W₄S₃Se₅ [P3m1], P3m1 ordering, 30% unlike pairs
functional: PET-OMAD-S+D3(BJ) (machine-learned potential)
heat of formation: -0.74 eV/atom

2H-SnS₂
functional: r2SCAN+D3(BJ)
relative energy vs. the Fd-3m polymorph: -1.99 meV per atom

Ga₈P₅As₃ [Pm]
functional: GFN1-xTB (tight binding)
polycrystalline shear modulus in the Voigt-Reuss-Hill approximation: 34.74 GPa
Young's modulus (Voigt–Reuss–Hill average): 88.34 GPa

OsFeSb₃As [Pm], +3% axial strain in the [010] direction
functional: r²SCAN
electronic density of states near the Fermi level (within about 0.2 eV): 0.199 states/eV per atom

NaBaHfBiO₆ [P4₂/mmc]
functional: r²SCAN
remark: doubtful
electron effective mass m*: 0.36 mₑ

Ge₃Si₇ [Imm2], +1.6% (001) biaxial strain, out-of-plane dimension fixed
functional: GFN1-xTB (tight binding)
computed direct gap Eg,dir: 0.290 eV

In₅As₃Sb₂ [I-4m2], (001) plane strained biaxially by -1.6%
functional: MACE-MPA-0 (machine-learned potential)
E(ε) − E(0): 2.562 meV per atom
average in-plane stress (tensile positive): -0.800 GPa

BaCd₃S₄ [Pm-3m]
functional: PBE
heat of formation: -0.70 eV/atom

Sn5Ge4Si [Cm]
functional: GFN1-xTB (tight binding)
lowest q = 0 optical phonon frequency ν_opt (minus sign if imaginary): 16.86 cm^-1

GeSe, 2D form, in-plane uniaxial ε = +0.8%, ⊥ shortest lattice translation
functional: LAK
E(ε) − E(0): 0.396 meV per atom
2D uniaxial stress σ (positive in tension): 0.278 N/m

Mg₂Hg₃STe₄ [Cm]
functional: PET-MAD-S 1.6 (machine-learned potential)
B0: 40 GPa

BaSrHf₂O₆ [Imm2], fixed BaSrTi₂O₆ cell
functional: PBEsol
lowest q = 0 optical phonon frequency ν_opt (minus sign if imaginary): -29.53 cm^-1
direction-averaged optical dielectric constant: 4.660
directionally averaged long-wavelength refractive index: 2.159

TiSiC₂ [R3m]
functional: PBEsol
heat of formation: -0.09 eV/atom

LuAlO3 [R3c], on the lattice of InAlO3
functional: HSE06@PBE
computed direct gap Eg,dir: 7.114 eV

SnGe₄Si₇ [Cm]
functional: PET-MAD-S 1.6 (machine-learned potential)
average volume per atom: 22.1 Å3/atom

Li₂S₃ [Cmc2₁]
functional: PET-MAD-S 1.6 (machine-learned potential)
lowest q = 0 optical phonon frequency ν_opt (minus sign if imaginary): 64.12 cm^-1

Ge₅Si₂C [P3m1], (0001) plane strained biaxially by -1%
functional: PET-OMat-S (machine-learned potential)
E(ε) − E(0): 2.093 meV per atom
average in-plane stress (tensile positive): -1.706 GPa

A-type Y₂O₃ [P-3m1]
functional: rSCAN
harmonic mean of the directional hole effective masses: 0.927 mₑ

Pb₃HfZr₂O₉ [Cmmm]
functional: r²SCAN
heat of formation: -2.75 eV/atom

GeTeO₄ [Cmmm]
functional: PBE
average volume per atom: 12.6 Å3/atom

Fe₂OTe, 2D form
functional: revPBE
remark: doubtful: the cells may differ in a second way, such as a distortion that only some of them made, so their differences needn't come from the stated change
magnetic moment: 1.44 μB per atom

HfZrS₄ [P-3m1], -2.4% uniaxial deformation along [1-100], cell otherwise fixed
functional: PBE+D3(BJ)
εs: 34.9

K4NaCl5 [C2/m], +2% biaxial strain in the (001) plane
functional: PBE
lattice parameter along the a axis: 14.90 Å
cell parameter along the b axis: 4.479 Å
lattice parameter c: 10.68 Å
crystal density: 1.914 g/cc
average nearest-neighbor distance: 3.057 Å
shortest K–X distance (X in the first shell): 3.109 Å

TiZrGe [Cmcm], (001) plane strained biaxially by -1.2%
functional: RPBE
total DOS at the Fermi energy: 1.304 states/eV per atom
E(ε) − E(0): 4.087 meV per atom
average in-plane stress (tensile positive): -2.967 GPa

wurtzite BN, +3% uniaxial deformation along [0001], cell otherwise fixed
functional: PBE
electron effective mass m*: 0.42 mₑ

B2 AgMg
functional: PBEsol+D3(BJ)
electronic density of states near the Fermi level (within about 0.2 eV): 0.276 states/eV per atom
average Fermi velocity: 12.98 10⁵ m/s
polycrystalline shear modulus in the Voigt-Reuss-Hill approximation: 36.58 GPa
Young's modulus (Voigt–Reuss–Hill average): 95.89 GPa
single-crystal elastic constant C11: 103.8 GPa
single-crystal elastic constant C12: 74.61 GPa
experiment: C11 84 GPa (B2, single crystal, 298 K), C12 56.4 GPa (at 300 K, by ultrasonic pulse-echo, on a single crystal)

Nb₇Co₆B₂C₆ [P6/m]
functional: PBE
lattice parameter along the a axis: 9.525 Å
lattice parameter c: 3.038 Å

SrGa₂O₄ [Cc]
functional: PBEsol
mean bond length between the Sr site and its 3 nearest neighbours: 2.531 Å

BaSrTi₂O₆ [P4mm], (110) plane strained biaxially by -1%
functional: PET-OMAD-S (machine-learned potential)
average volume per atom: 12.1 Å3/atom

Mo [Fm-3m]
functional: PET-OMat-S (machine-learned potential)
remark: doubtful: the cell is unstable against strain in DFT
single-crystal elastic constant C11: 136.1 GPa
single-crystal elastic constant C12: 280.6 GPa
single-crystal elastic constant C44: -14.20 GPa

TaNbC₂ [P-6m2], (0001) plane strained biaxially by +1.6%
functional: PBE
electronic density of states near the Fermi level (within about 0.2 eV): 0.447 states/eV per atom
average Fermi velocity: 6.124 10⁵ m/s
E(ε) − E(0): 11.07 meV per atom
average in-plane stress (tensile positive): 8.039 GPa

YFe₂ [P6₃/mmc]
functional: LAK
magnetic moment: 1.14 μB per atom
experiment: YFe2 (Fd-3m): saturation moment per atom 0.9333 μB